Computed values

Within TASK, a two-dimensional (2D) nanosheet of monoclinic Ge<sub>2</sub>SSe [P2<sub>1</sub>/c] (1L nanosheet) is found to have an ionization energy of 4.75 eV. Measurements on Ge2SSe (alloy, Pnma) find an ionisation energy of 5.6 eV (XPS).
Within r2SCAN meta-GGA, Sr2Ag2ZrSe4S [Cm] is found to have a mean electron effective mass of 0.48 m_e.
Mo substituting for P (site 2 of 2) in CaP2N4 [Cc] (1 in 8) was studied in DFT-LDA, where its net spin moment of the cell equals 1 μB.
Within DFT (PBEsol), N substituting for O in Ba2PtInO6 [Fm-3m] (1 in 24) is found to have a density of states within about 0.4 eV of the Fermi level of 0.542 states/eV per atom.
The (110) surface of Ru2RhNi2Al5 [P4mm] (6.3 Å film) was studied in PET-OMat-S (machine-learned potential), where its surface energy equals 1.83 J/m2.
Within DFT (PBEsol), the (10-10) surface plane of hexagonal Ca<sub>3</sub>GeIn<sub>3</sub>Pd<sub>2</sub> [P-62m] (slab thickness = 6.6 Å) is found to have a work function of 2.98 eV.
Within r2SCAN meta-GGA, Bi substituting for Nb (6-fold site) in NbSeO5 [P1] (1 in 4) is found to have a substitution energy of 7.46 eV.
rhombohedral Al<sub>3</sub>GaHf<sub>8</sub>N<sub>4</sub> [R-3m] was studied in r2SCAN meta-GGA, where its formation energy equals -1.17 eV/atom.
A neutral vacant In site (Va<sub>In</sub>) in cubic InSc<sub>3</sub> (32-atom supercell, Sc-rich conditions) was studied in DFT-LDA (remark: doubtful: it includes the strain energy of another functional's geometry), where its formation energy equals 2.59 eV.
Within optB88-vdW, orthorhombic PtSeSn [Pca2<sub>1</sub>] (remark: doubtful: it includes the strain energy of another functional's geometry) is found to have a formation energy of -0.46 eV/atom.
The (010) surface of Mg3Au2Zn4 [C2/m] (8.5 Å film) was studied in HSE06 hybrid DFT, where its computed band gap equals 0.00 eV.
The (100) surface of YFeF6 [C2/m] (13.1 Å film) was studied in HISS, where its largest spin moment on one atom equals 4.329 μB.
Within r2SCAN meta-GGA, the (010) surface plane of tetragonal AlHf<sub>2</sub>Ni<sub>2</sub>Sb [I-42d] (slab thickness = 10.5 Å) is found to have a surface energy of 2.09 J/m2.
Within DFT (PBEsol), tetragonal AgMgZr [P4/nmm] is found to have a density of states within about 0.2 eV of the Fermi level of 0.398 states/eV per atom.
monoclinic Al<sub>2</sub>GaP<sub>3</sub> [Cc] was studied in PET-OMAD-S (machine-learned potential), where its shear modulus (Hill average) equals 43.24 GPa, its Young's modulus (Hill average) equals 110.2 GPa, its Poisson's ratio (Hill average) equals 0.274, its Vickers hardness (empirical estimate) equals 6.529 GPa, its longitudinal speed of sound in a polycrystal equals 6.868 km/s and its transverse speed of sound in a polycrystal equals 3.831 km/s.
Neutral Cu on the Ti site (Cu<sub>Ti</sub>) in tetragonal Cu<sub>2</sub>Ge<sub>4</sub>HfTi [P4mm] (calculated in a cell of 32 atoms) was studied in HSE06 hybrid DFT, where its density of states within about 0.4 eV of the Fermi level equals 0.302 states/eV per atom.